{"compound": "CrGeAl2", "space_group": "#139", "system": "[100], [001] shear strain component = +3.6%", "method": "r2SCAN", "magnetic moment [μB per atom]": 0.00}
{"compound": "Ba2FeO5", "space_group": "#107", "system": "spiral magnetic structure, 120° turn angle", "method": "PBEsol", "magnetic moment [μB per atom]": 0.00}
{"compound": "Fe4Co5", "space_group": "#139", "method": "PBEsol", "magnetic moment [μB per atom]": 2.11}
{"compound": "alpha-O", "method": "HSE06+D3(BJ)", "magnetic moment [μB per atom]": 1.00}
{"compound": "wolframite-type NiMoO4", "system": "(001) in-plane biaxial strain of -1%", "method": "r2SCAN", "magnetic moment [μB per atom]": 0.33}
{"compound": "MgZnV2O6", "space_group": "Amm2", "system": "spins parallel", "method": "PBEsol+U", "magnetic moment [μB per atom]": 0.20}
{"compound": "Au6Mn5", "space_group": "#71", "method": "PBEsol", "remark": "not the ground state", "magnetic moment [μB per atom]": 1.83}
{"compound": "Li2CrBr4", "space_group": "#12", "method": "HSE06", "magnetic moment [μB per atom]": 0.00}
{"compound": "FePd", "space_group": "#166", "method": "r2SCAN", "magnetic moment [μB per atom]": 1.69, "lab value": "Fe0.5Pd0.5 (alloy, Fm-3m): saturation moment per atom = 1.604 μB"}
{"compound": "Fe2Si", "space_group": "P-62m", "system": "at 6 GPa", "method": "PBEsol+SOC", "magnetic moment [μB per atom]": 1.09}
{"compound": "BaInVF6", "space_group": "#156", "system": "moments aligned ↑↑↓", "method": "EV93", "magnetic moment [μB per atom]": 0.07}
{"compound": "TiCu2Al", "space_group": "#123", "method": "rMS-RPBEl", "magnetic moment [μB per atom]": 0.24}
{"compound": "CsPrS2", "space_group": "#166", "method": "r2SCAN", "magnetic moment [μB per atom]": 0.50}
{"compound": "Bi2RuFeO6", "space_group": "#123", "method": "LDA+SOC", "magnetic moment [μB per atom]": 0.53}
{"compound": "Fe4Pt3Co", "space_group": "C2/m", "method": "HISS", "magnetic moment [μB per atom]": 2.01}
{"compound": "V3CoGaTe8", "space_group": "#160", "method": "r2SCAN", "remark": "doubtful: the cell's symmetry or starting geometry may have kept it from a lower structure", "magnetic moment [μB per atom]": 0.39}
{"compound": "La2Fe2O3S2", "space_group": "#139", "system": "+1.2% axial strain in the [110] direction", "method": "r2SCAN", "magnetic moment [μB per atom]": 0.89}
{"compound": "CoPt2", "space_group": "I41/amd", "system": "spins alternating (110) planes", "method": "r2SCAN", "magnetic moment [μB per atom]": 0.00}
{"compound": "GdAuOSe", "space_group": "#129", "method": "PBEsol", "magnetic moment [μB per atom]": 1.75}
{"compound": "Fe2PtAu3Ir2", "space_group": "#47", "method": "optB88-vdW", "magnetic moment [μB per atom]": 1.04}
{"compound": "Fe2Pt7", "space_group": "P-31m", "method": "MS2", "magnetic moment [μB per atom]": 0.97}
{"compound": "V2ZrPd4Ge2Si2", "space_group": "#71", "method": "TM", "magnetic moment [μB per atom]": 0.26}
{"compound": "MnCu5P", "space_group": "#123", "method": "PBEsol", "magnetic moment [μB per atom]": 0.62}
{"compound": "FeIr3", "space_group": "#221", "system": "-1.6% axial strain in the [001] direction", "method": "PBEsol", "magnetic moment [μB per atom]": 0.00}